Calculated properties

Si by vdW-DF2 -> Hill-averaged shear modulus GH 60.97 GPa, VRH-averaged elastic modulus E 143.3 GPa, c11 136.0 GPa, c44 72.79 GPa, VRH Poisson's ratio 0.175 [expt.: shear modulus = 68.1 GPa (isotropic-solid value), Young's modulus = 161 GPa (polycrystal), C11 = 166 GPa (diamond, single crystal, pure), C44 = 80 GPa (single crystal, 300 K), Poisson's ratio = 0.28 (cubic)]
Sr5Ge3H (#140), constrained to the Ca5Ge3H lattice by DFT-PBE -> nearest-neighbor distance averaged over all atoms 2.578 Å, average distance from the Sr site to its first coordination shell 2.754 Å
SnGeS2Se2, 2D slab by HSE06@PBE -> theoretical smallest direct gap 1.072 eV
In2HgAs2Br2 (#5) by MACE-MPA-0 (machine-learned potential) (remark: doubtful: it relaxed to a cell whose proportions differ from the given one's by over 8%; without LO-TO splitting) -> highest optical phonon frequency at Γ 227 cm⁻¹
ordered Ta0.6Nb0.4N (#38), (001) in-plane biaxial strain of +0.5% by DFT-r2SCAN -> first-shell Nb bond distance (max.) 2.253 Å, relative change in the (001) interplanar spacing -0.274 %
Ga4Fe (#229) by PBE+rVV10L (remark: doubtful) -> frequency of the highest optical mode at Γ in the computed cell 329.9 cm⁻¹, VRH Poisson's ratio 0.271, polycrystalline longitudinal sound velocity 5.080 km/s, transverse elastic wave velocity in the polycrystal 2.846 km/s, Debye temperature derived from elastic moduli 367.4 K
FeTiH2 (#65), (001) in-plane biaxial strain of -2.4% by CHGNet 0.3.0 (machine-learned potential) -> volume 7.3 Å³/atom [expt.: unstrained FeTiH2 (P2/m): volume = 7.78 Å³/atom (diffraction)]
TeSe (#154), (0001) in-plane biaxial strain of +1.6% by PET-OMat-S+D3(BJ) (machine-learned potential) -> strain energy 1.379 meV atom⁻¹, mean in-plane normal stress in the tension-positive convention 0.504 GPa
Li3AgH8N4 (#82), (001) in-plane biaxial strain of +1.5% by DFT-PBEsol -> me* 0.51 m_0
Al3CuNi2 (#6) by EAM (force field) (remark: doubtful: it relaxed to a cell whose proportions differ from the given one's by over 8%) -> bulk modulus 81 GPa
NbMoSe3Te (P3m1), -1% biaxial strain in the (0001) plane by r²SCAN+D3(BJ) -> a-axis lattice constant 3.396 Å, unit cell dimension c 13.27 Å, crystallographic density Dx 6.933 g/cm³, nearest-neighbor distance averaged over all atoms 2.589 Å, minimum first-shell distance around Te 2.772 Å, first-shell Te bond distance (max.) 2.772 Å
VTiO4 (#30), (100) in-plane biaxial strain of -3.6% by DFT-PBEsol -> volume 9.5 Å³/atom
kesterite-type SnNiCu2S4, (001) in-plane biaxial strain of -0.75% by SevenNet-l3i5 (machine-learned potential) -> strain energy 0.346 meV atom⁻¹, mean in-plane normal stress in the tension-positive convention -0.384 GPa
ZnCd2Te3 (#119) by PW91 -> c11 58.09 GPa, c12 17.70 GPa
Ti2GeO6 (#5) by MACE-MPA-0+D3(BJ) (machine-learned potential) -> volume 16.6 Å³/atom
Nb5C2N3 (#166) by DFT-PBE -> DOS near EF (about ±0.2 eV) 0.428 states/eV per atom
Bi2OSeCl2 (P-4m2), on the lattice of Bi2OSCl2 by DFT-PBEsol -> minimum optical phonon frequency ω_min at the Γ point (imaginary modes negative) -83.35 cm⁻¹
W2SeO9 (#123) by DFT-PBE -> volume 13.7 Å³/atom
A15 PtCr3 (#223), initialized in the P42/mmc phase by DFT-PBEsol -> theoretical band-gap energy 0.00 eV
HfSnO4 (P-4m2) by DFT-r2SCAN -> volume 11.2 Å³/atom
Al4Sr (#139), (100) in-plane biaxial strain of -0.8% by PET-MAD-S 1.6 (machine-learned potential) -> strain energy 1.064 meV atom⁻¹, mean in-plane normal stress in the tension-positive convention -0.922 GPa
Ga4Mn (#229) by rSCAN -> magnetic moment per atom 0.00 Bohr magnetons per atom
Fe6PtMn (#123) by MACE-MPA-0 (machine-learned potential) -> c44 105.9 GPa, VRH Poisson's ratio 0.326, polycrystalline longitudinal sound velocity 4.468 km/s, transverse elastic wave velocity in the polycrystal 2.273 km/s, Debye temperature derived from elastic moduli 330.0 K
Cd3PSb (Pmm2), +1% biaxial strain in the (001) plane by DFT-PBEsol -> theoretical band-gap energy 0.00 eV